Calculated properties

Q: What does WC give for the (110) surface of Pt3Au in Pmmm (11.4 Å film)?
A: The density of states within about 0.2 eV of the Fermi level is 1.605 states/eV per atom.

Q: What does HSE06 give for Mo substituting for Ta in TaRu3B in Pm-3m (1 in 8)?
A: The density of states within about 0.4 eV of the Fermi level is 0.227 states/eV per atom.

Q: What does HISS give for cubic CaGeO3 perovskite in Pm-3m?
A: The volume is 10.2 Å³/atom.
In experiments on CaGeO3 (Pnma), the volume is 10.32 Å³/atom (diffraction).

Q: What does r2SCAN give for the (010) surface plane of Pd5Se in C2/m (4.3 Å thin film)?
A: The surface energy is 1.07 J/m2.

Task: estimate the r2SCAN result for the (010) surface plane of Pb5SSe3Te in Cm (4.3 Å thin film).
Answer: electron affinity 3.12 eV

Task: estimate the PBEsol result for Hf replacing Zr (next to 2 N and 2 Ru) in Zr4RuN2 in Cmcm (on 1 of 16 sublattice sites) (remark: doubtful: it relaxed to a cell whose proportions differ from the given one's by over 8%).
Answer: density of states within about 0.4 eV of the Fermi level 0.505 states/eV per atom

Task: estimate the r2SCAN result for the (100) surface of ScPdCu in Cmcm (4.2 Å film).
Answer: surface energy 1.53 J/m2

Task: estimate the MACE-MPA-0 (machine-learned potential) result for Be replacing Pt in fluorite-type PtSn2 (on 1 of 8 sublattice sites).
Answer: substitution energy 2.44 eV

Q: What does rMS-RPBEl give for Tl2HfCl4Br2 in C2/m (remark: doubtful: it relaxed to a cell whose proportions differ from the given one's by over 8%)?
A: The energy of formation is -1.38 eV/atom.

Task: estimate the r2SCAN result for Ge replacing Nb in Cu3Nb2O8 in P-1 (on 1 of 4 sublattice sites) (remark: not the ground state; doubtful: the average over energy may be far from the value at the Fermi level itself, and can even change the other way).
Answer: density of states within about 0.4 eV of the Fermi level 0.188 states/eV per atom and spin polarisation near the Fermi level 4.22 %

Task: estimate the PET-OMat-S+D3(BJ) (machine-learned potential) result for MgHfNi2Bi2 in I-42d (remark: without LO-TO splitting).
Answer: top optical phonon 245 cm-1

Q: What does HSE06 give for Hf3PtAl3Ge2 in P-62m?
A: The density of states within about 0.2 eV of the Fermi level is 0.479 states/eV per atom.

Task: estimate the r2SCAN result for Sc3Cu2Zn in P4/mmm.
Answer: lattice constant a 3.256 Å and lattice constant c 9.928 Å

Q: What does HSE03 give for Pd3Ni7 in C2/m?
A: The net moment is 0.71 μB/atom.

Q: What does LAK give for Cd2BiSbAs2O10 in P1 (remark: doubtful: it includes the strain energy of another functional's geometry)?
A: The energy of mixing from CdBiAsO5 and CdSbAsO5 in the P-1 structure is -3.203 meV/atom.

Task: estimate the PBEsol result for a neutral C self-interstitial in NbW3Mo2C3 in P3m1 (36-atom supercell, referenced to the pure elements).
Answer: defect formation energy 0.69 eV

Q: What does rMS-RPBEl give for the neutral Ag vacancy (site 2 of 2) in PdAuAg6 in P-6m2 (24-atom supercell, referenced to the pure elements) (remark: doubtful: it includes the strain energy of another functional's geometry)?
A: The defect formation energy is 1.07 eV.

Q: What does mBEEF give for ZrNbFeCo3 in R3m (remark: doubtful)?
A: The net moment is 0.70 μB/atom.

Task: estimate the HSE12 result for a film with its surfaces parallel to the (10-11) planes of SrO (strontium monoxide) (ca. 15 Å thick, outermost oxygen exchanged for sulfur).
Answer: electron affinity 4.92 eV

Q: What does HSE06 give for a neutral Br self-interstitial in ordered Cs0.75Rb0.25Br in I4/mmm (32-atom supercell, referenced to the pure elements) (remark: doubtful: it includes the strain energy of another functional's geometry)?
A: The defect formation energy is 1.01 eV.

Task: estimate the r2SCAN result for Pt substituting for Rh in YRh4Ge2 in P42/mnm (1 in 16).
Answer: density of states within about 0.4 eV of the Fermi level 0.608 states/eV per atom

Task: estimate the PBEsol+D3 result for Li4Mg2SiGe in Cmm2.
Answer: computed gap between filled and empty levels 0.122 eV

Task: estimate the LDA result for the (110) surface of MnAuCuAl in F-43m (4.3 Å film) (remark: doubtful: it includes the strain energy of another functional's geometry).
Answer: surface energy 1.84 J/m2

Q: What does r²SCAN+rVV10 give for Cd replacing In (site 2 of 2) in SrLa5In4 in P4/mmm (on 1 of 16 sublattice sites)?
A: The density of states within about 0.4 eV of the Fermi level is 0.955 states/eV per atom.